MEAM (force field) gives rocksalt niobium carbide (+2.4% [110] uniaxial strain) a volume of 12.0 Å³/atom. Measurements on unstrained NbC (Fm-3m) find a volume of 11.16 Å³/atom (diffraction). PET-OMat-S (machine-learned potential) gives KF [Fm-3m] (-1.5% biaxial strain in the (001) plane) an energy relative to the unstrained cell of 1.995 meV/atom and a mean in-plane stress, positive in tension of -1.121 GPa. DFT (PBEsol) gives orthorhombic calcium chloride [#58] a volume of 27.4 Å³/atom. When it is measured, the volume is 28.09 Å³/atom (diffraction). PET-OMAD-S (machine-learned potential) gives GaBP2 [#115] an elastic constant C44 of 76.47 GPa, a Poisson's ratio (Hill average) of 0.252, a Vickers hardness (empirical estimate) of 10.25 GPa, a longitudinal speed of sound in a polycrystal of 7.311 km/s, a transverse speed of sound in a polycrystal of 4.208 km/s and an elastic Debye temperature of 558.9 K. optB88-vdW predicts that RuRh [#164] has a volume of 14.1 Å³/atom. DFT (PBEsol) gives B2 rhodium aluminide (lattice parameters set to RhGa values) a density of states within about 0.2 eV of the Fermi level of 0.316 states/eV per atom and a mean Fermi velocity of 5.179 10⁵ m/s. EAM (force field) gives TiTaCu2 [P-6m2] (remark: without LO-TO splitting) a highest zone-center phonon frequency of 264 cm-1. HSE06@PBE gives GaAl2Sb2As [#119] a calculated band gap of 1.04 eV. SCAN gives B2AsN [#115] a volume of 9.5 Å³/atom. HSE06@PBE gives brucite (MgH2O2) (at 3 GPa) a calculated smallest direct gap of 6.784 eV. DFT (PBEsol) gives rock-salt SnSb [Fm-3m] a density of 7.073 g/cm³, a mean distance to the nearest neighbour of 3.045 Å, a lattice constant a of 6.090 Å and a mean distance from the Sn site to its 6 nearest neighbours of 3.045 Å. In the lab, it shows a density of 6.94 g/cm³ (B1) and a = 6.13 Å (NaCl type). DFT-LDA gives W2BSi [#187] a density of states within about 0.2 eV of the Fermi level of 0.594 states/eV per atom and a mean Fermi velocity of 3.839 10⁵ m/s. SevenNet-0 (machine-learned potential) gives HfTi2N3 [#164] a formation energy of -1.79 eV/atom. r2SCAN meta-GGA predicts that tetragonal diplatinum silicide (+3% biaxial strain in (001), no Poisson relaxation) has a density of states within about 0.2 eV of the Fermi level of 0.334 states/eV per atom, a mean Fermi velocity of 8.341 10⁵ m/s, a Drude plasma energy (mean over directions) of 6.920 eV, a Drude plasma energy (in the basal plane) of 5.933 eV, a Drude plasma energy (along c) of 8.558 eV and a resistivity times mean free path, ρλ (mean over directions) of 11.21 10⁻¹⁶ Ω m². DFT-LDA predicts that SiSn [#187] (ε_biax = -1.6% in the (0001) plane) has an energy relative to the unstrained cell of 6.768 meV/atom and a mean in-plane stress, positive in tension of -2.650 GPa. DFT-LDA gives Al2Cu [#164] a calculated band gap of 0.00 eV. As measured, Al2Cu (Al2Cu type, I4/mcm) has a band gap of 0 eV (a metal, no gap).